We ran MACE-MPA-0 (machine-learned potential) on FeCoNi [C2/m] (remark: without LO-TO splitting) and found that its maximum zone-center phonon frequency (no LO-TO splitting) is 256 cm⁻¹.

We ran LAK on GeSiV [F222, orthorhombic] and found that its DOS near E_F (about ±0.4 eV) is 0.489 states/eV per atom.

When nickel monophosphide(010) surface [Pbca, orthorhombic] (3.4 Å thick film) is calculated with PET-OMat-S (machine-learned potential), the surface formation energy is 0.61 J m⁻².

We ran SevenNet-0 (machine-learned potential) on alpha-strontium disilicide and found that its V/N is 23.6 Å3/atom. In experiments on it, the volume is 23.26 Å³/atom (diffraction).

When Al₂LaO₆Y [R32, rhombohedral] is calculated with GGA-PBE, the highest Gamma-point phonon wavenumber of the calculated cell is 728.5 cm⁻¹.

We ran GGA-PBE on a thin film exposing the (100) face of Ag₂NiSn (thickness t ≈ 9 Å (ordered-cell indices)) and found that its workfunction is 4.47 eV.

We ran GGA-PBE on wurtzite indium nitride(112̄0) surface (5.3 Å thick film) (remark: doubtful: it includes the strain energy of another functional's geometry) and found that its surface formation energy is 1.33 J m⁻².

When a sheet of ZnSnBr6 is calculated with HSEsol, the E_vac − E_CBM is 5.06 eV.

We ran GGA-PBEsol on the (010) surface of GaBAl2As2Sb2 [Cm] (10.0 Å film) and found that its surface formation energy is 0.63 J m⁻².

We ran GGA-PBE on HfPtSi₂ [Pmn2₁, orthorhombic] and found that its DOS near E_F (about ±0.2 eV) is 0.290 states/eV per atom.

We ran PET-OMat-S (machine-learned potential) on ordered Al₁.₅In₄.₅S₇ [Pm, monoclinic] and found that its V/N is 22.7 Å3/atom.

We ran GLLB-SC on a 2D form of HfPtS₂Se₂ [Pm, monoclinic] (1L) and found that its electron band mass is 0.40 mₑ.

When Sn2ZrTiS8 [P2/m] is calculated with GGA-PBE, the calculated E_gap is 0.00 eV.

We ran DFT-LDA on the (010) surface of Si2N2O [Cmc21] (11.1 Å film) (remark: doubtful: it includes the strain energy of another functional's geometry) and found that its surface formation energy is 2.32 J m⁻².

We ran GGA-PBE on AsGaInP [P3m1, trigonal] (remark: doubtful: the gap is so narrow that the bands may be crossed or inverted) and found that its calculated minimum vertical band gap is 0.110 eV.

When a 2D form of gallium(II) sulfide [R3m, rhombohedral] (4-layer) is calculated with DFT-LDA (remark: doubtful), the E_vac − E_CBM is 4.26 eV.

When ordered Sc₀.₅In₀.₅N(112̄0) surface [P3m1, trigonal] (5.3 Å thick film) is calculated with B3LYP+D3(BJ)-ATM, the E_vac − E_CBM is 2.96 eV.

When the (001) surface plane of stishovite (silica) (12.1 Å thick film) is calculated with r2SCAN meta-GGA, the mean nearest-neighbour (NN) spacing is 1.718 Å, the z_max − z_min of the slab's atomic positions is 10.94 Å and the minimum atomic pair distance r_min is 1.656 Å.

We ran GGA-PBEsol on AgInO₈Pt₃ [R3m, rhombohedral] and found that its calculated widest gap in the density of states around E_F is 0.673 eV and its calculated electronic gap between occupied and empty levels is 0.673 eV.

We ran rSCAN on a 2D form of 4H-tin disulfide (1L) and found that its ionization potential is 7.13 eV. Experimentally, SnS2 (P-3m1) has an ionisation energy of 6.54 eV.

We ran GGA-PBE on SbCrO3 [R32] (remark: doubtful: the gap is so narrow that the bands may be inverted) and found that its electron band mass is 1.29 mₑ.

When N substituting for O in a sheet of CdH2O2 (1 in 14) is calculated with DFT-LDA (remark: doubtful), the workfunction is 3.72 eV.

We ran DFT-LDA on a 2D form of Bi₃SbSe₂Te₄ and found that its ionization potential is 5.52 eV.

When hexagonal lutetium oxide(0001) surface (11.5 Å thick film) is calculated with MACE-MPA-0 (machine-learned potential), the surface formation energy is 0.70 J m⁻².

When CGeSiSn(112̄0) surface [P3m1, trigonal] (5.6 Å thick film) is calculated with PET-OMat-S (machine-learned potential), the surface formation energy is 0.88 J m⁻².

We ran rev-vdW-DF2 on a 2D form of CGePbTe [P3m1, trigonal] (3-layer) (remark: doubtful) and found that its workfunction is 4.32 eV.

When a Bi-on-Te substitution (BiTe) in Cd₃Se₃TeZn [P3m1, trigonal] (1/4 substitution) is calculated with HSE06 hybrid DFT (remark: doubtful), the total magnetization of the cell is 0.000 μ_B and the maximum atom-resolved spin moment is 0.000 μ_B.

We ran GGA-PBEsol on a neutral vacancy on the Ga sublattice (VGa) (next to 1 Ga and 3 Se) in a sheet of ordered GaSe₀.₅S₀.₅ (calculated in a cell of 36 atoms) and found that its z_max − z_min of the atomic positions is 4.955 Å, its average outward displacement of the defect's nearest neighbors is -0.330 Å and its maximum host-atom displacement is 1.416 Å.

When ordered NiGe₀.₅Si₀.₅(010) surface [Pmn2₁, orthorhombic] (15.7 Å thick film) is calculated with GGA-PBEsol, the workfunction is 4.68 eV.

We ran GGA-PBE on PbSeSnTe(100) surface [P4/nmm, tetragonal] (4.4 Å thick film) and found that its E_vac − E_CBM is 3.52 eV.

When an As-on-C substitution (AsC) (site 2 of 3) in C₃Ge₅ [Cm, monoclinic] (16.7% As doping) is calculated with GGA-PBEsol, the a is 11.12 Å, the unit-cell edge length b is 3.482 Å, the unit-cell parameter c is 6.536 Å, the avg. dopant–NN distance is 2.004 Å and the relative change in volume per atom is 8.935 %.

We ran HSE06@PBE on a 2D form of GeSSeSn [Pmc2₁, orthorhombic] (2-layer) (remark: doubtful) and found that its ionization potential is 5.16 eV.